Calculated properties

## δ′-NbN [P63/mmc]
DFT (PBE) results
atomic volume: 11.1 A^3/atom
measured: volume = 10.55 Å³/atom (diffraction)

## YMn2O4 [C2/c], +1% biaxial strain in the (001) plane
DFT (PBE) results
remark: not the ground state
atomic volume: 13.3 A^3/atom

## PbZnO2 [Pmma]
rev-vdW-DF2 results
atomic volume: 18.2 A^3/atom

## Ge1 In1 [I4̄m2, #119]
DFT-LDA results
atomic volume: 21.6 A^3/atom

## ordered Hg₀.₁₂₅Zn₀.₈₇₅Se₀.₅S₀.₅ [Pm, #6], +2% biaxial strain in the (001) plane
DFT (PBE) results
atomic volume: 23.3 A^3/atom

## ordered In₀.₅Al₀.₅P₀.₅As₀.₅ [P3m1, #156]
PBE+D3 results
atomic volume: 24.5 A^3/atom

## ordered Mo₀.₂₅W₀.₇₅S₂ [Imm2, #44], +2.4% uniaxial strain along [001]
PET-OMAD-S+D3(BJ) (machine-learned potential) results
atomic volume: 16.7 A^3/atom

## Co3 Ge1 Pt1 Si3 [R3, #146], at 7.5 GPa
MACE-MPA-0 (machine-learned potential) results
atomic volume: 11.7 A^3/atom

## N6 Ta5 [P6₃/mcm, #193], +4.5% biaxial strain in the (10-10) plane
MACE-MPA-0 (machine-learned potential) results
atomic volume: 11.9 A^3/atom
measured: unstrained N6 Ta5 (P63/mcm): volume = 10.92 Å³/atom (diffraction)

## rock-salt YP [Fm-3m]
DFT-LDA results
atomic volume: 21.4 A^3/atom
measured: volume = 22.57 Å³/atom (diffraction)

## O10 Ta3 V1 [Pm, #6]
DFT-LDA results
atomic volume: 13.0 A^3/atom

## Bi1 O2 Sc1 Te1 [I4mm, #107], -3% biaxial strain in the (110) plane
DFT (PBE) results
atomic volume: 18.0 A^3/atom